With PET-OMAD-S (machine-learned potential), we obtain for ZrCoBi (F$\bar{4}$3m) a volume of 19.3 Å³/atom.
Calculations on Janus SnSSe (P3m1) with r2SCAN+D3(BJ) yield a volume of 24.5 Å³/atom.
Calculations on K$_{2}$CoZnF$_{6}$ (P4/mmm) with r2SCAN yield a magnetic moment of 0.00 μB/atom.
Calculations on BiSbSe2Te (R3m) with PET-MAD-S 1.6+D3(BJ) (machine-learned potential) yield a formation energy of -0.34 eV/atom.
Calculations on rocksalt neodymium monoselenide (Fm$\bar{3}$m) with AM05+SOC yield a density of states within about 0.2 eV of the Fermi level of 4.793 states/eV per atom, a mean Fermi velocity of 0.510 10⁵ m/s and a largest spin moment on one atom of 3.395 μB. Experiment gives NdSe (Fm-3m) an ordered moment of 1.57 μB (cubic, for Nd, 4.2 K).
With PBE, we obtain for HfNbGe$_{4}$ (F222) (under biaxial strain of -3% in the (001) plane) a lattice constant a of 5.006 Å, a lattice constant b of 8.568 Å, a lattice constant c of 9.183 Å, a density of 9.475 g/cm³, a mean distance to the nearest neighbour of 2.699 Å and a shortest distance from Ge to its first shell of neighbours of 2.686 Å.
With r2SCAN, we obtain for MgZnCu (Imma) (uniaxial strain ε = +2.4% along [100]) a density of states within about 0.2 eV of the Fermi level of 0.222 states/eV per atom.
With PET-OMat-S+D3(BJ) (machine-learned potential), we obtain for indium trifluoride (P$\bar{3}$m1) (12 GPa) (remark: without LO-TO splitting) a highest zone-center phonon of 643 cm-1.
With PBE, we obtain for TaNb$_{2}$CO$_{2}$ (Cm) (uniaxial strain ε = +1.5% along [010]) a longest distance from C to its first shell of neighbours of 2.290 Å and a mean transverse strain of -0.372 %.
With SCAN, we obtain for cubic antiperovskite Ni$_{3}$ZnN a volume of 10.2 Å³/atom.
With PBEsol, we obtain for In$_{2}$CO (R$\bar{3}$m) (uniaxial strain ε = -2.4% along [0001]) a density of states within about 0.2 eV of the Fermi level of 0.187 states/eV per atom and a mean Fermi velocity of 4.844 10⁵ m/s.
With PET-OMat-S (machine-learned potential), we obtain for scandium orthotantalate (P$\bar{4}$m2) (2.5 GPa) a volume of 10.7 Å³/atom.
Calculations on gallium monophosphide with PBE+D3 yield a computed band gap of 1.60 eV. As measured, GaP (F-43m) has a band gap of 2.26 eV (approximate).
With PBE0@PBE, we obtain for Ba2BiTaO6 (C2/m) (+1% biaxial strain in the (001) plane, other dimensions held) a computed smallest direct gap of 4.441 eV. Experiment gives Ba2BiTaO6 (R-3) a band gap of 3.2 eV (film, 40 nm, optical absorption).
Calculations on MgGe2O5 (P-1) with LDA yield an electron effective mass of 0.31 m_e.
With PBE+D3(BJ), we obtain for PbSi$_{4}$C$_{7}$ (P$\bar{6}$) (uniaxial strain ε = -1.5% along [1$\bar{1}$00]) a volume of 13.4 Å³/atom.
Calculations on LaLuAl$_{2}$O$_{6}$ (I$\bar{4}$2m) (uniaxial strain ε = -1% along [110]) with MACE-MPA-0 (machine-learned potential) yield an energy relative to the unstrained cell of 0.808 meV/atom and a uniaxial stress, positive in tension of -2.472 GPa.
With r2SCAN, we obtain for B6N5P (Cm) (-2% biaxial strain in the (010) plane) a hole mass (harmonic mean over directions) of 0.350 m_e, an energy relative to the unstrained cell of 15.09 meV/atom and a mean in-plane stress, positive in tension of -18.41 GPa.
Calculations on W$_{2}$SeTe$_{3}$ (P3m1) (+2.4% axial strain along [11$\bar{2}$0] at fixed cross-section) with rev-vdW-DF2 yield a mean distance to the nearest neighbour of 2.680 Å, a shortest distance from Se to its first shell of neighbours of 2.574 Å and a longest distance from Se to its first shell of neighbours of 2.591 Å.
With PBE0@PBE, we obtain for GaAl$_{2}$N$_{3}$ (Cm) (Cm configuration, 39% heteroatomic pairs) a computed smallest direct gap of 5.048 eV. In experiments on GaAl2N3 (alloy, P63mc), the band gap is 4.87 eV (film, optical transmittance and reflectance).
With GLLB-SC, we obtain for CuPt-ordered InGaP$_{2}$ (R3m) (under biaxial strain of +1.5% in the (0001) plane) an electron effective mass of 0.12 m_e. In experiments on InGaP2 (partially ordered, R3m), the electron mass is 0.08 m_e (film, from linear shift of interface free-electron to acceptor line in GaAs/InGaP2 heterostructure, magneto-photoluminescence).
Calculations on BaCaSb$_{4}$ (Pm) (under biaxial strain of -0.8% in the (001) plane) with PBE yield a computed band gap of 0.00 eV.
With PBE, we obtain for PbZnSeTe (R3m) a volume of 33.8 Å³/atom.
With PBEsol, we obtain for InGa$_{2}$Sb$_{3}$As$_{2}$P$_{4}$ (P1) (lattice parameters set to InGa$_{2}$Al$_{3}$As$_{2}$P$_{4}$ values) a mean distance to the nearest neighbour of 2.432 Å and a mean distance from the Sb site to its 4 nearest neighbours of 2.840 Å.
Calculations on LuGaAl$_{2}$O$_{6}$ (R3) with PBE+D3 yield an electron effective mass of 0.36 m_e.
With PET-MAD-S 1.6 (machine-learned potential), we obtain for NbSiC2 (P3m1) (P3m1 order with 25% unlike pairs) an energy relative to the P63mc order of -76.20 meV/atom.
With PBE+D3(BJ), we obtain for As$_{2}$O$_{2}$BrI (P4mm) (remark: doubtful) a hole mass (harmonic mean over directions) of 0.445 m_e.
With rev-vdW-DF2, we obtain for cobalt dibromide (P$\bar{3}$m1) (non-spin-polarized) a volume of 21.2 Å³/atom.
Calculations on MgY$_{4}$ScOs$_{2}$ (R$\bar{3}$m) with SevenNet-l3i5 (machine-learned potential) yield a volume of 22.7 Å³/atom.
With revPBE, we obtain for RuCo (P3m1) a density of states within about 0.2 eV of the Fermi level of 1.057 states/eV per atom, a spin polarisation near the Fermi level of -2.97 % and a largest spin moment on one atom of 1.451 μB.
With PBE+D3, we obtain for Sb2S3 (R-3m) (remark: without LO-TO splitting) a highest zone-center phonon of 286 cm-1.
With r2SCAN, we obtain for Sb$_{2}$SSeI$_{2}$ (P2$_{1}$/m) (uniaxial strain ε = -2.4% along [001]) an electron effective mass of 0.35 m_e.